Computed values

## In4P4PbSe (R3m, no. 160)
RS-DDH+SOC results
calculated smallest valence-to-conduction band gap at the same k-point: 1.022 eV

## AlPbO3 (P-31m)
HSE06 results
remark: doubtful: it includes the strain energy of another functional's geometry
ΔE_f: -1.9 eV/atom

## As3Se2 (R-3m, no. 166)
BEEF-vdW results
lowest Γ-point phonon frequency excluding acoustic modes (imaginary reported as negative): 29.00 1/cm

## CGe4Si5 (I-4m2, no. 119)
LDA+SOC results
density of states within about 0.2 eV of the Fermi energy: 0.065 states/eV per atom

## CaMgTe5Zn3 (Imm2, no. 44)
PBEsol results
remark: without LO-TO splitting
highest Γ-point phonon frequency: 288 1/cm

## Bi2S3SbSc6 (C2/m, no. 12)
r²SCAN results
lowest Γ-point phonon frequency excluding acoustic modes (imaginary reported as negative): 75.19 1/cm

## I6K2Th (P-31m, no. 162)
MS-B86bl results
calculated band-gap energy: 3.5 eV

## AsGa6N5 (P31m, no. 157)
LDA results
calculated band-gap energy: 1.1 eV

## Cu2NbTa2W (Cmmm, no. 65)
PBEsol results
ΔE_f: 0.1 eV/atom

## Ti2ZrMoN4 (P-6m2)
rev-vdW-DF2 results
density of states within about 0.2 eV of the Fermi energy: 0.791 states/eV per atom

## AuCuV2 (P4/mmm, no. 123)
r²SCAN results
product of resistivity and electron mean free path in the ab plane: 5.942 10⁻¹⁶ Ω m²
bulk resistivity × MFP, c direction: 15.78 10⁻¹⁶ Ω m²

## magnesium thioaluminate (R-3m, no. 166)
BEEF-vdW results
calculated smallest valence-to-conduction band gap at the same k-point: 2.192 eV
observed: MgAl2S4 (Pnma): band gap = 4.14 eV (single crystal, 300 K, optical energy gap)

## vanadium(II) selenide (P63/mmc, no. 194)
TPSS results
remark: not the ground state
net spin moment: 1.4 μB per atom

## strontium indium oxide (Pnma, no. 62), +2.4% [001] uniaxial strain, lateral dimensions fixed
r²SCAN results
mean nearest-neighbour distance: 2.246 Å
minimum distance from In to its nearest neighbors: 2.178 Å
maximum distance from In to its first-shell neighbors: 2.248 Å

## AsCsP2Zn4 (P4/mmm, no. 123), at the lattice parameters of CsCd4P2As
HSE06 results
density of states within about 0.2 eV of the Fermi energy: 0.104 states/eV per atom

## CuNi4Ti (F-43m, no. 216)
HSE06 results
compression modulus: 195 GPa